Calculations on monoclinic Ge<sub>2</sub>Sn<sub>3</sub>C<sub>3</sub> (Pm, #6) (+1.5% uniaxial strain along [100]) with LAK yield a theoretical band gap of 0.00 eV. Calculations on tetragonal Au<sub>2</sub>Nb<sub>3</sub> (I4/mmm, #139) with AM05 yield a theoretical band gap of 0.00 eV. With GAM, we obtain for trigonal Al<sub>2</sub>Cu<sub>3</sub>CoHf<sub>2</sub> (P3m1, #156) (+1.6% uniaxial strain along [11-20], other dimensions held) a theoretical band gap of 0.00 eV. Calculations on trigonal AlGa<sub>3</sub>TeSe<sub>3</sub> (P3m1, #156) (at 3 GPa) with TM yield a theoretical band gap of 0.62 eV. With hybrid DFT (HSE06), we obtain for Sr9Cd4Bi9 (Pbam) (+2% biaxial strain in the (010) plane) a theoretical band gap of 0.00 eV. With LAK, we obtain for Hf3Ni3Ge2Si (P-62m) a theoretical band gap of 0.00 eV. Calculations on W (wolfram) with TM yield a theoretical band gap of 0.00 eV. Experimentally, it has a band gap of 0 eV (a metal, no gap). With DFT (r2SCAN), we obtain for monoclinic KC<sub>2</sub>N<sub>2</sub>I (C2/m, #12) (+1% uniaxial strain along [010]) a theoretical band gap of 4.86 eV. Calculations on rhombohedral SnCdBr<sub>6</sub> (R-3, #148) (on the lattice of CdOsBr6) with hybrid DFT (HSE06) yield a theoretical band gap of 2.07 eV. With DFT (LDA), we obtain for monoclinic C<sub>12</sub>F<sub>8</sub>N<sub>4</sub>S<sub>2</sub> (C2/m, #12) a theoretical band gap of 0.41 eV. Calculations on orthorhombic PbCo<sub>3</sub> (Cmcm, #63) with hybrid DFT (HSE06) yield a theoretical band gap of 0.00 eV. Calculations on hexagonal AlGaZn<sub>4</sub>O<sub>7</sub> (P6<sub>3</sub>/mmc, #194) with mBJ yield a theoretical band gap of 2.72 eV. Calculations on rhombohedral MgGeO<sub>3</sub> (magnesium metagermanate) (R3, #146) with DFT-PBEsol yield a theoretical band gap of 2.69 eV. Experiment gives MgGeO3 (Pbca) an optical gap of 5.68 eV (polycrystal, 295 K, diffuse reflectance). Calculations on monoclinic Re<sub>2</sub>Mo<sub>2</sub>SSe<sub>7</sub> (Cm, #8) with r²SCAN+D3(BJ) yield a theoretical band gap of 0.00 eV. Calculations on In3Bi3Se7S (R3m) (+0.75% biaxial strain in the (11-20) plane) with DFT-PBEsol yield a theoretical band gap of 0.00 eV. With HSE06+D3, we obtain for rhombohedral SrIn<sub>2</sub>O<sub>4</sub> (strontium indium oxide) (R-3m, #166) (on the lattice of SrBi2O4) a theoretical band gap of 1.78 eV. Experimentally, unstrained SrIn2O4 (tunnel structure, Pnma) has a band gap of 3.6 eV. Calculations on tetragonal GaMn<sub>6</sub>Ge (P4/mmm, #123) with HSEsol yield a theoretical band gap of 0.00 eV. With hybrid DFT (HSE06), we obtain for rhombohedral AlScLi<sub>2</sub>O<sub>4</sub> (R-3m, #166) a theoretical band gap of 4.90 eV. With HSEsol, we obtain for monoclinic HgCs<sub>2</sub>Se<sub>2</sub> (C2/m, #12) (+2.4% biaxial strain in the (001) plane) a theoretical band gap of 2.41 eV. In experiments on unstrained HgCs2Se2 (Pbam), the band gap is 2.9 eV (powder, diffuse reflectance). Calculations on cubic RhIrMo<sub>6</sub> (Pm-3, #200) with HISS+SOC yield a theoretical band gap of 0.00 eV. With PBEsol+D3(BJ), we obtain for tetragonal CdPbTeSe (P4/mmm, #123) a theoretical band gap of 0.00 eV. With MS-PBEl, we obtain for monoclinic MnZrMg<sub>2</sub>N<sub>4</sub> (P2/m, #10) (on the lattice of Mg2ZrTiN4) a theoretical band gap of 0.67 eV. Calculations on Mg3Sn4GeO8 (Pm) (at 3 GPa) with hybrid DFT (HSE06) yield a theoretical band gap of 0.80 eV. Calculations on monoclinic C<sub>4</sub>H<sub>3</sub>BrN<sub>2</sub> (P2<sub>1</sub>/c, #14) (at 6 GPa) with optB88-vdW yield a theoretical band gap of 2.59 eV. Calculations on cubic PbAu<sub>2</sub>Gd (Fm-3m, #225) with hybrid DFT (HSE06) yield a theoretical band gap of 0.00 eV. With HSE06+D3(BJ), we obtain for monoclinic C<sub>4</sub>H<sub>16</sub>Cl<sub>4</sub>FeN<sub>2</sub> (P2<sub>1</sub>/c, #14) (at 1 GPa) a theoretical band gap of 3.65 eV. Calculations on NaAg2ScCl6 (R3) with DD-PBE0 yield a theoretical band gap of 5.04 eV. Calculations on MgVCo4Ga2 (P4/mmm) (on the lattice of MgVRh4Ga2) with DFT-PBEsol yield a theoretical band gap of 0.00 eV. With PBEsol+DMFT, we obtain for LaFeIrSi2 (F222) (F222 order) a theoretical band gap of 0.00 eV. With hybrid DFT (HSE06), we obtain for monoclinic BiCoTi<sub>3</sub> (P2<sub>1</sub>/m, #11) a theoretical band gap of 0.00 eV. With r²SCAN+rVV10, we obtain for trigonal TiIn<sub>2</sub>Cl<sub>6</sub> (P-3m1, #164) a theoretical band gap of 1.42 eV. Calculations on monoclinic Cd<sub>5</sub>SnS<sub>3</sub>Te<sub>3</sub> (Cm, #8) (on the lattice of SnGe5S3Te3) with DFT-PBEsol yield a theoretical band gap of 0.00 eV.